Computed values

compound	space group	system	measured	theory	remark	result
NiLaO₄	#2	-	-	r2SCAN	-	largest spin moment on one atom 0.791 μB
NiPdF₆	#148	-	-	r²SCAN+rVV10	-	largest spin moment on one atom 1.702 μB
PtNiO₃	#148	-	-	vdW-DF2	-	largest spin moment on one atom 1.467 μB
nickel tungstate (NiWO₄)	#13	-	ordered moment 2.25 μB (single crystal, for Ni, single-crystal neutron diffraction)	AM05	not the ground state	largest spin moment on one atom 1.517 μB
ErNaO₂	#141	-	-	HSE06	-	largest spin moment on one atom 2.977 μB
CoC2N2S2	C2/m	at 1 GPa	CoC2N2S2 (C2/m) at ambient pressure: ordered moment 3.018 μB (for Co, 1.5 K, powder neutron diffraction)	LDA	-	largest spin moment on one atom 0.603 μB
MoF₂Cl₂	#13	P = 4.5 GPa	-	rVV10	doubtful: two programs disagree under rVV10	largest spin moment on one atom 1.175 μB
In₂Cu₂Co	#156	-	-	r2SCAN	doubtful	largest spin moment on one atom 1.542 μB
2H-vanadium diselenide	-	-	-	r²SCAN+D3(BJ)+SOC	-	largest spin moment on one atom 1.120 μB; largest orbital moment on one atom, in size 0.008 μB
MnLiBr₄	#82	-	-	DD-RSH-CAM	-	largest spin moment on one atom 4.168 μB
AlCrBi₂O₆	#146	lattice parameters set to Bi₂CrGaO₆ values	-	PBEsol	-	largest spin moment on one atom 2.481 μB
FeZnSn2O6	R3	-	-	HSE06	-	largest spin moment on one atom 3.769 μB
MnBa₂O₂Cl₂	#139	-	-	LDA+U	not the ground state	largest spin moment on one atom 4.531 μB
Mn₃HgSe₃Te	#156	-	-	optB88-vdW+SOC	not the ground state	largest spin moment on one atom 4.347 μB; largest orbital moment on one atom, in size 0.013 μB
WTiS₂Te₂	#187	-	-	optB88-vdW	-	largest spin moment on one atom 0.162 μB
KRuO3	P21/m	-	-	HSE06	-	largest spin moment on one atom 0.515 μB